Simulation summary

YZn2Sn2 (P4/nmm, no. 129)
functional: PET-OMat-S (machine-learned potential)
remark: doubtful: it relaxed to a cell whose proportions differ from the given one's by over 8%
formation energy per atom: -0.2 eV per atom

In2RuAlO6 (R-3, no. 148)
functional: GGA-PBEsol
formation energy per atom: -1.7 eV per atom

NbSe2 (C2/m, no. 12)
functional: SevenNet-l3i5 (machine-learned potential)
remark: doubtful: it includes the strain energy of another functional's geometry
formation energy per atom: -0.8 eV per atom

Mn2AlZn (P4/mmm)
functional: RPA@PBEsol
remark: doubtful: it includes the strain energy of another functional's geometry
formation energy per atom: -0.1 eV per atom

InB4AsPSb3 (P1, no. 1)
functional: GGA-PBEsol
formation energy per atom: 0.3 eV per atom

MnFeRhGe (F-43m, no. 216)
functional: MACE-MPA-0 (machine-learned potential)
formation energy per atom: -0.3 eV per atom

Ti2SiN (R-3m, no. 166)
functional: r²SCAN
formation energy per atom: -1.2 eV per atom

Pt2NiSn (P4/mmm, no. 123)
functional: r²SCAN
formation energy per atom: -0.4 eV per atom

Sc4LaZn (Pmma)
functional: PET-OMAD-S (machine-learned potential)
formation energy per atom: 0.0 eV per atom

HfRh5Ni2 (I4/mmm, no. 139)
functional: GGA-PBEsol
formation energy per atom: -0.3 eV per atom

Cu2NiSn (P4/mmm, no. 123)
functional: optB88-vdW
formation energy per atom: 0.0 eV per atom
lab value: Cu2NiSn (alloy, Fm-3m): formation enthalpy -56.39 kJ/mol (298 K, tin solution drop calorimetry)

Cu8Sn3 (C2/m, no. 12)
functional: GGA-PBEsol
formation energy per atom: 0.0 eV per atom

Y3Co7Cu2 (R-3m, no. 166)
functional: GGA-PBEsol
formation energy per atom: -0.2 eV per atom

Y2CoIr2Ni (C2/m)
functional: MACE-MPA-0 (machine-learned potential)
formation energy per atom: -0.6 eV per atom

ordered Ta0.375Nb0.625N (P3m1, no. 156)
functional: MACE-MPA-0 (machine-learned potential)
formation energy per atom: -1.1 eV per atom

CoAu3In4 (P-3m1, no. 164)
functional: GGA-PBEsol
formation energy per atom: -0.1 eV per atom

GeC (R3m, no. 160)
functional: optB88-vdW
remark: doubtful: it includes the strain energy of another functional's geometry
formation energy per atom: 0.4 eV per atom

BiAsO4 (I41/amd, no. 141)
functional: MACE-MPA-0 (machine-learned potential)
formation energy per atom: -1.5 eV per atom
lab value: BiAsO4 (phase not stated): formation enthalpy -795.21 kJ/mol, or -1.3736 eV/atom (298.15 K)

InGe2 (I4/mmm, no. 139)
functional: LDA
formation energy per atom: 0.2 eV per atom

PtCu (C2, no. 5)
functional: WC
formation energy per atom: -0.1 eV per atom

PtCu2Al3 (P-3m1, no. 164)
functional: r²SCAN
formation energy per atom: -0.5 eV per atom

CoNiIr (P3m1)
functional: RPA@PBEsol
remark: doubtful: it includes the strain energy of another functional's geometry
formation energy per atom: 0.0 eV per atom

Ti4IrZn3 (Pmmm, no. 47)
functional: GGA-PBEsol
formation energy per atom: -0.4 eV per atom

Tl2BiSbO8 (Immm)
functional: MACE-MPA-0 (machine-learned potential)
formation energy per atom: -1.1 eV per atom